BaZnGeSe4 (Ama2): calculated and measured properties

Band gap: calculated: HSE06 2.43 eV; r²SCAN+rVV10 1.82 eV; r²SCAN 1.83 eV; DD-RSH-CAM with spin-orbit coupling 2.98 eV | measured: 2.46 eV (powder)
Density: calculated: r²SCAN 4.78 g/cm³; r²SCAN+rVV10 4.92 g/cm³ | measured: 4.897 g/cm³ (orthorhombic, from X-ray cell)